First-principles data

With r2SCAN, we obtain for tetragonal Li2RhPdH (P4/nmm) an enthalpy of formation of -0.24 eV/atom. Calculations on SrCrMoS4 (Pm) with r2SCAN+rVV10 yield a net spin moment of 0.00 μB/atom. With r2SCAN+rVV10, we obtain for triclinic RbAsSe2 (P-1) an average volume per atom of 31.7 A^3/atom. Experimentally, RbAsSe2 (C2/c) has a volume of 32.94 Å³/atom (diffraction). Calculations on VSbO4 (Pmn21) with r2SCAN yield an enthalpy of formation of -2.05 eV/atom. With r2SCAN, we obtain for orthorhombic Cs4MgZnO4 (I222) an average volume per atom of 22.9 A^3/atom. With r2SCAN, we obtain for CaNbB4 (P6/mmm) an average volume per atom of 10.4 A^3/atom. With r2SCAN+rVV10, we obtain for rhombohedral SrThN2 (R-3m) (remark: without LO-TO splitting) a highest-frequency Γ mode without LO–TO splitting of 503 1/cm. With rev-vdW-DF2, we obtain for tetragonal BaCu2P2 (I4/mmm) a net spin moment of 0.00 μB/atom. Calculations on Ti2O3(C2O4) (C2/m) (gap: HSE06, wavelength: 589, thickness: 500) with an independent-particle absorption spectrum (r2SCAN+rVV10, shifted to HSE06's gap) yield a constringence of 21.3. Calculations on NbP3O10 (P-1) with r2SCAN yield a static relative permittivity of 6.0. With HSE06, we obtain for β-SnSe (Cmcm) a theoretical direct gap Eg^dir of 0.68 eV. Measurements on SnSe (orthorhombic layered Pmcn, Pnma) find a smallest direct gap of 1.05 eV (300 K, polarised white-light reflection/transmission). Calculations on Th3C2As (P-3m1) with r2SCAN yield an energy width of the hyperbolic regime of 0.38 eV, a chroma C* of 2, a L* colour parameter of 65, a redness (a*) of 2, a CIELAB b* of 2 and a smallest principal plasma frequency ħω_p of 1.40 eV. Calculations on orthorhombic Bi2S2IBr (Pmm2) with HSE06 yield a theoretical band gap Eg of 1.88 eV. With HSE06, we obtain for ZnGa2GeN4 (I-42m) an average volume per atom of 11.3 A^3/atom. With r2SCAN+rVV10, we obtain for orthorhombic SrBr2·H2O (Pnma) a shear modulus G of 15 GPa and a Young's modulus of elasticity of 40 GPa. With HSE06, we obtain for monoclinic K2AuOH (P21/m) a theoretical band gap Eg of 2.73 eV. With HSE06, we obtain for rhombohedral LiZrTe2 (R-3m) an enthalpy of formation of -1.06 eV/atom. With r2SCAN, we obtain for tetragonal CsCuIn2S4 (I-4m2) an enthalpy of formation of -0.89 eV/atom. Calculations on HfOs2 Laves phase with r2SCAN yield an average volume per atom of 16.5 A^3/atom. With optB86b-vdW, we obtain for orthorhombic GeAs2 (germanium diarsenide) (Pmc21) an enthalpy of formation of -0.02 eV/atom. Calculations on cubic Sc3MgZr4Pt8 (Pm-3m) (wavelength: 633, thickness: 10) with PBEsol yield a CIELAB b* of 26, a chroma C* of 26, a flat-surface solar absorptance of 38 %, a T_vis (daylight, 10 nm thick film) of 47 %, an energy width of the hyperbolic regime of 0.00 eV and a reflectance difference between polarizations at 633 nm of 0 points. Calculations on monoclinic Ca(N3)2 (calcium azide) (C2/m) with HSE06 yield a theoretical direct gap Eg^dir of 5.55 eV. Calculations on tetragonal Cu2HgSiSe4 (I-42m) with r2SCAN yield an electron DOS mass of 0.06 mₑ, an effective electron mass mn* in the direction of lowest mass of 0.07 mₑ, a heaviest principal electron mass of 0.08 mₑ, a vertical energy gap from the conduction band edge to the next band up of 1.84 eV, a valence-band DOS effective mass of 1.62 mₑ and a mh* along the lightest direction of 0.75 mₑ. With r2SCAN, we obtain for tetragonal CrS (chromium(II) sulfide) (P42/mmc) an electron DOS mass of 2.72 mₑ, an effective electron mass mn* in the direction of lowest mass of 0.48 mₑ, a heaviest principal electron mass of 0.74 mₑ, a vertical energy gap from the conduction band edge to the next band up of 0.00 eV, a valence-band DOS effective mass of 9.71 mₑ and a mh* along the lightest direction of 3.39 mₑ.